[PET-OMat-S (machine-learned potential)] BiCl6CuRb2 (P-3m1): atomic volume = 30.5 Å³/atom
[DFT-PBE] α-cristobalite O2Si, [110] axis strained uniaxially by +2%: atomic volume = 15.5 Å³/atom; vs expt.: unstrained O2Si (P41212): volume 14.40 Å³/atom (338 K, diffraction)